Calculated properties

| Compound | Space group | Method | Cell volume per atom [Å^3/atom] | experiment |
|---|---|---|---|---|
| NaHgGaBr4 | C2/m | r2SCAN+rVV10 | 33 | - |
| Al$_{4}$Y$_{3}$Ge$_{2}$ | P-62m, #189 | DFT-r2SCAN | 20 | - |
| Sn$_{3}$Pt$_{4}$SrBa$_{2}$ | P-4m2, #115 | DFT-r2SCAN | 26 | - |
| Cu$_{4}$PdNb | F-43m, #216 | DFT-r2SCAN | 13 | - |
| Ga$_{3}$LaCaOS$_{6}$ | P2$_{1}$, #4 | DFT-r2SCAN | 22 | - |
| IrSr$_{2}$B$_{10}$ | Pbam, #55 | DFT-r2SCAN | 11 | - |
| Al$_{5}$Sr$_{5}$Sb | P-6m2, #187 | DFT-r2SCAN | 29 | - |
| CuIrF6 | C2/c | DFT-r2SCAN | 12 | - |
| AuPdCa | Imma, #74 | DFT-r2SCAN | 20 | - |
| Cu$_{3}$LiO$_{2}$ | Ibam, #72 | DFT-r2SCAN | 11 | - |
| Ga$_{2}$Nb$_{2}$Y | I4/mmm, #139 | DFT-r2SCAN | 20 | - |
| Sn$_{2}$NiSc$_{6}$ | P-62m, #189 | DFT-r2SCAN | 22 | - |
| SrPdPuO6 | P-31c | DFT-r2SCAN | 15 | - |
| MnPd3Ag2 | Cmmm | DFT-r2SCAN | 16 | - |
| NbTiSi$_{2}$P$_{2}$ | P4mm, #99 | DFT-r2SCAN | 15 | - |
| InPdTm | P-62m, #189 | DFT-r2SCAN | 21 | - |
| Cs2PdC2 | P-3m1 | DFT-r2SCAN | 29 | volume 29.02 Å³/atom (diffraction) |
| Ga$_{2}$Nb$_{2}$Zr | P4/mbm, #127 | DFT-r2SCAN | 18 | - |
| Ni$_{3}$AgBa$_{2}$F$_{12}$ | C2/m, #12 | r2SCAN+U | 14 | - |
| Al$_{2}$Mg$_{9}$Sr | I4$_{1}$/amd, #141 | DFT-r2SCAN | 24 | - |
| Au$_{2}$Cu$_{4}$Pt$_{3}$ | C2/m, #12 | DFT-r2SCAN | 14 | - |
| Bi$_{3}$EuO$_{4}$Cl$_{4}$ | Pmm2, #25 | r2SCAN+rVV10 | 18 | - |
| IrNiLa$_{4}$ | C2/m, #12 | DFT-r2SCAN | 32 | - |
| IrYGe | Pnma, #62 | DFT-r2SCAN | 19 | - |